Computed values

Calculations on Mg5Zn2O7 in R-3m (ε_[11-20] = +3%, uniaxial) with GGA-PBEsol yield a V/N of 10 Å³/atom. Measurements on unstrained Cs2PtCl6 (Fm-3m) find an optical gap of 2.16 eV (powder). Calculations on cesium hexachloroplatinate(IV) in Fm-3m (ε_[001] = -0.75%, uniaxial) with HSEsol yield a computed E_gap of 3.4 eV. With PET-OMat-S (machine-learned potential), we obtain for Sr2TiRuO6 in P4/mmm ((100) biaxial strain, ε = +3.6%) a V/N of 13 Å³/atom. Calculations on defect chalcopyrite cadmium indium selenide in I-4 with GGA-PBEsol yield a bulk elastic modulus of 29 GPa. Calculations on ZrHfO4 in I-4m2 (on the lattice of ZrTiO4) with GGA-PBEsol yield a ⟨d_NN⟩ of 1.994 angstrom and a mean distance between the hafnium site and the 6 closest atoms of 2.018 angstrom. With GGA-PBEsol, we obtain for NbWMoSi6 in Fmm2 a cell parameter a of 4.552 angstrom, a lattice parameter b of 7.931 angstrom, a lattice constant c of 13.65 angstrom, a ρ of 7.293 g/cm^3 and a ⟨d_NN⟩ of 2.615 angstrom. With GGA-PBE, we obtain for InAlPAs in P3m1 a V/N of 25 Å³/atom. With PET-OMat-S (machine-learned potential), we obtain for ReO3-type aluminium trifluoride (uniaxial strain ∥ [001]: +3%, transverse dimensions constant) an elastic strain energy of 9.048 meV per atom and a uniaxial stress (tension positive) of 7.711 GPa.